Computed values

## B2AsSb in R3m, sulfur replacing arsenic, doped with 25% sulfur
GGA-PBEsol results
calculated E_LUMO − E_HOMO: 0.000 eV

## In2Ga3As4Sb(11-20) slab in R3m, slab thickness = 4.2 Å
LDA results
VBM depth below vacuum: 5.2 eV

## InBiPBr, sheet, under +2% of biaxial strain in its plane
GGA-PBE results
remark: doubtful
VBM depth below vacuum: 5.0 eV

## plumbous fluoride (PbF2), (001) slab, about 8 Å thick, with tin in place of the outermost lead
HSE results
VBM depth below vacuum: 7.1 eV

## Cu2Sb-type manganese aluminum germanide(1 0 0) slab, slab thickness = 5.8 Å
PET-OMat-S (machine-learned potential) results
surface energy per unit area: 1.3 J/m²

## TiNbC2 in R-3m, boron replacing carbon, site fraction 1/14
LDA results
D(E) averaged from about 0.4 eV below to about 0.4 eV above EF: 0.318 states/eV per atom

## NiSiAs(1 1 0) slab in F-43m, slab thickness = 9.9 Å
r²SCAN results
work function: 4.8 eV

## NbRu2Al in Fm-3m
r²SCAN results
unit-cell parameter a: 6.155 Å
ρ: 9.171 g/cm^3
mean distance to the closest neighbouring atom: 2.665 Å
shortest nearest-neighbor distance: 2.665 Å
experiment: a = 6.135 Å (diffraction)

## HfVS4 in P2/m, sheet, 1 layer
PBE+D3(BJ) results
mean distance to the closest neighbouring atom: 2.423 Å
z_max − z_min of the atomic positions: 2.984 Å
unit-cell parameter a: 3.424 Å
unit-cell parameter b: 5.943 Å

## MgRh, (110) slab, about 11 Å thick, with nickel in place of the outermost rhodium
GGA-PBE results
work function: 3.8 eV

## Nb2CN(1 0 0) slab in Imm2, slab thickness = 6.0 Å
GGA-PBEsol results
mean distance to the closest neighbouring atom: 2.071 Å
film thickness t from the outermost nuclear positions: 4.537 Å
shortest nearest-neighbor distance: 1.987 Å

## A15 Mo3Al, neutral aluminum-on-molybdenum antisite defect, supercell size: 32 atoms
r²SCAN+rVV10 results
D(E) averaged from about 0.4 eV below to about 0.4 eV above EF: 0.480 states/eV per atom